DFT results

DFT-PBEsol predicts that Al3P2As [P3m1] ((0001) plane strained biaxially by -1.2%) has a calculated smallest direct gap of 2.332 eV.
PW91 predicts that ordered Si0.5Ge0.5 [Imm2] (uniaxial [100] strain of +0.8%) has a hole mass (harmonic mean over directions) of 0.150 m_e.
DFT (LDA) predicts that ordered Ge0.2Si0.8C [R3m] has a density of states within about 0.2 eV of the Fermi level of 0.169 states/eV per atom.
MACE-MPA-0 (machine-learned potential) predicts that InNa3O2 [Pmmm] has a shear modulus (Hill average) of 24.15 GPa, a Young's modulus (Hill average) of 58.98 GPa, a highest zone-centre vibration of the computed cell of 395.1 cm⁻¹, a Poisson's ratio (Hill average) of 0.221, a longitudinal speed of sound in a polycrystal of 4.486 km/s and a transverse speed of sound in a polycrystal of 2.683 km/s.
DFT-PBEsol gives Pt5Ga3 [Cmmm] a density of states within about 0.2 eV of the Fermi level of 0.345 states/eV per atom.
DFT-PBE predicts that Ti6AlSiC4 [P-6m2] (+3% biaxial strain in the (0001) plane) has an energy relative to the unstrained cell of 25.59 meV/atom and a mean in-plane stress, positive in tension of 10.66 GPa.
In the lab, MoN (P63mc) shows a volume of 10.01 Å³/atom (diffraction). DFT-r2SCAN predicts that rock salt molybdenum mononitride has a volume of 10.1 Å³/atom.
HSE06@PBE predicts that Cs3La3Si2Cl4 [Cc] has a calculated smallest direct gap of 1.325 eV.
DFT-r2SCAN predicts that CdIn4As4S [R3m] (+1.5% biaxial (10-10) strain at constant perpendicular cell length) has an energy relative to the unstrained cell of 4.961 meV/atom and a mean in-plane stress, positive in tension of 1.902 GPa.
CHGNet 0.3.0 (machine-learned potential) predicts that ordered CdTe0.5Se0.5 [P-4m2] ((001) plane strained biaxially by -4.5%) has a volume of 32.4 Å³/atom.
DFT-PBEsol predicts that tellurium-I (uniaxial [11-20] strain of -0.75%) has a lowest optical phonon at the zone centre (negative if imaginary) of 79.30 cm⁻¹.
rev-vdW-DF2 predicts that GeBi2Sb2Se7 [P3m1] has a density of 6.578 g/cm³, a mean distance to the nearest neighbour of 2.858 Å, a lattice constant a of 4.094 Å, a lattice constant c of 22.38 Å and a mean distance from the Se site to its first shell of neighbours of 2.927 Å.
GFN1-xTB (tight binding) predicts that Al5P3As2 [R3m] has a volume of 21.5 Å³/atom.
DFT-PBE predicts that Mg4Hg3O7 [R-3m] has a volume of 11.8 Å³/atom.
DFT (LDA) gives Na3Cl2I [P-6m2] a static permittivity of 6.8.
DFT-r2SCAN predicts that TaVO5 [P21/m] (+1.5% biaxial strain in the (010) plane) has a calculated smallest direct gap of 2.061 eV.
SevenNet-l3i5+D3(BJ) (machine-learned potential) predicts that InGa3Se3S [P3m1] has a lowest optical phonon at the zone centre (negative if imaginary) of 14.91 cm⁻¹.
Stillinger-Weber (force field) gives ordered Hg0.5Zn0.5S [Cm] a volume of 22.3 Å³/atom.
GW (G0W0 from PBE) gives BaPbZr2O6 [Pmm2] (uniaxial [100] strain of -3.6%) a calculated smallest direct gap of 4.854 eV.
DFT-PBE gives TiTaNb5Ru7 [Amm2] a density of states within about 0.4 eV of the Fermi level of 0.851 states/eV per atom.
DFT-PBEsol gives CdHgSSe [R3m] ((0001) plane strained biaxially by -1.5%) a lattice constant a of 4.174 Å, a lattice constant c of 21.01 Å, a density of 6.666 g/cm³, a mean distance to the nearest neighbour of 2.549 Å, a shortest distance from Hg to its first shell of neighbours of 2.554 Å and a longest distance from Hg to its first shell of neighbours of 2.646 Å.
MACE-MPA-0 (machine-learned potential) gives SrCaSn2O6 [I-42m] a volume of 13.3 Å³/atom.
DFT-PBE gives TaNbCN [Pmm2] (uniaxial [010] strain of -2%) a density of states within about 0.2 eV of the Fermi level of 0.512 states/eV per atom, an energy relative to the unstrained cell of 11.30 meV/atom and a uniaxial stress, positive in tension of -16.05 GPa.
revPBE predicts that Pb2ZrSnO6 [P4mm] has a mean electron mass of 0.38 m_e.
When NbN (Fm-3m) is measured, the volume is 10.47 Å³/atom (diffraction). DFT-PBEsol predicts that cubic niobium nitride has a volume of 10.5 Å³/atom.
DFT-PBEsol predicts that Ru2NiCu2 [Immm] has a density of states within about 0.2 eV of the Fermi level of 0.743 states/eV per atom.
DFT-PBE predicts that a sheet of ordered Hf0.5Zr0.5S2 (+1% in-plane uniaxial strain perpendicular to the shortest lattice vector) has a lattice constant a of 3.662 Å, a lattice constant b of 6.413 Å, a mean distance to the nearest neighbour of 2.561 Å, a height between the outermost atoms of 2.884 Å, a shortest distance from Zr to its first shell of neighbours of 2.572 Å and a longest distance from Zr to its first shell of neighbours of 2.586 Å.
DFT-r2SCAN gives TiMoS3Se [P3m1] (remark: doubtful) a density of states within about 0.2 eV of the Fermi level of 0.223 states/eV per atom.
As measured, unstrained Mo6PbS8 (R-3) has a volume of 18.63 Å³/atom (diffraction). DFT-PBEsol predicts that Mo6PbS8 [R-3] ((0001) plane strained biaxially by -1.2%) has a volume of 17.8 Å³/atom.
Experimentally, unstrained Ge (Fd-3m) has a volume of 22.64 Å³/atom (298 K, diffraction). DFT-PBEsol gives hexagonal-diamond Ge [P63/mmc] (+1% uniaxial strain along [11-20]) a volume of 23.1 Å³/atom.
WC predicts that Ga3N2As [P3m1] has a volume of 15.0 Å³/atom.
In experiments on unstrained SiO2 (P41212), the electronic permittivity is 2.21 (in the basal plane). DFT-PBEsol predicts that alpha-cristobalite silica [P41212] ((100) plane strained biaxially by +1%) has a lowest optical phonon at the zone centre (negative if imaginary) of 34.79 cm⁻¹ and a mean electronic relative permittivity of 2.228.